According to PBEsol+D3, Mg5ZnO6 (C2/m) (-3% biaxial strain in the (001) plane) has a calculated smallest direct gap of 4.211 eV. At the r2SCAN+D3(BJ)-ATM level, MoSeTe (#160) shows a volume of 23.1 Å³/atom. At the GGA-PBE level, face-centered cubic Co shows an elastic constant C12 of 175.6 GPa, an elastic constant C44 of 148.1 GPa and a largest spin moment on one atom of 1.692 μB. As measured, it has a C12 of 160 GPa (298 K) and a C44 of 92 GPa (298 K). As measured, Co (cubic close-packed (fcc), nanocrystalline, Fm-3m) has an ordered moment of 1.8 μB (film, 21.6 nm, for Co, 300 K, SQUID magnetometry). At the LDA level, InAl2P3 (I-4m2) (on the lattice of InAl2As3) shows a static dielectric constant of 12.7. At the GGA-PBEsol level, Cs4As3Cl3 (#8) shows a formation energy of -1.07 eV/atom. At the PET-OMat-S+D3(BJ) (machine-learned potential) level, Cu2SeSO8 (#38) shows a volume of 11.6 Å³/atom. According to TPSS, monoclinic HfO2 (#14) (under uniaxial strain of +3% in the [100] direction) has a calculated smallest direct gap of 4.019 eV. In the lab, unstrained HfO2 (monoclinic, P21/c) shows a smallest direct gap of 5.61 eV (powder, 300 K, diffuse reflectance). At the PET-OMat-S (machine-learned potential) level, Mg2Zn2Si4P3N5 (P1) (+2% uniaxial strain along [100], other dimensions held) shows an energy relative to the unstrained cell of 4.712 meV/atom and a uniaxial stress, positive in tension of 5.427 GPa.